Calculated properties

intermetallic CaPb [P4/mmm] by GGA-PBEsol → computed band gap 0.00 eV
MgZnCl4 [Pc] by HSEsol → computed band gap 6.04 eV
intermetallic TiZnRh<sub>2</sub> [P4/mmm] by GGA-PBE → computed band gap 0.00 eV
CdZnAs<sub>2</sub>S<sub>6</sub> [C2] by HSE06 hybrid DFT → computed band gap 2.64 eV
sodium iodide (NaI), slab cut parallel to the (110) plane, thickness ~11 Å, Rb replacing the outermost Na atoms by HSE06@PBE → computed band gap 4.01 eV
GaInAsSb [R3m], (11-20) face, 6.6 Å thin film by GGA-PBEsol (remark: doubtful: the gap is so narrow that the bands may be crossed or inverted) → computed band gap 0.14 eV
cadmium mercury telluride (CdHgTe<sub>2</sub>) [P3m1], (11-20) face, 11.5 Å thin film by PBE+D3 → computed band gap 0.96 eV
GeSi2N4 [Pm] by r2SCAN+D3(BJ)-ATM → computed band gap 4.21 eV
rock-salt BaS [Fm-3m], (001) face, 19.3 Å thin film by HSE06@PBE → computed band gap 2.99 eV [measured: bulk BaS (Fm-3m): band gap = 3.88 eV]
hexagonal GaS, isolated sheet, number of layers: 2 by r2SCAN meta-GGA → computed band gap 2.39 eV [measured: GaS (beta-GaS, hexagonal layered, P63/mmc): band gap = 2.44 eV (few layers, 10.3 nm, spectroscopic imaging ellipsometry)]
intermetallic IrCo<sub>6</sub> [C2/m] by GGA-PBE → computed band gap 0.00 eV
GeSSe [P3m1] by r2SCAN meta-GGA → computed band gap 0.30 eV
scandium gallium aluminum oxide (ScGa<sub>2</sub>AlO<sub>6</sub>) [Cm] by HSE06 hybrid DFT → computed band gap 5.38 eV
α-GeSe [Pnma], sheet, 3 layers by GGA-PBE → computed band gap 0.89 eV [measured: GeSe (Pnma): band gap = 1.26 eV (nanostructure, 4 layers, diffuse reflectance)]
gold indium telluride (AuInTe<sub>2</sub>) [P3m1], (11-20) face, 6.8 Å thin film by GGA-PBEsol → computed band gap 0.61 eV
LaPt<sub>2</sub>GeSi [P4/nmm], (100) face, 4.4 Å thin film by GGA-PBE → computed band gap 0.00 eV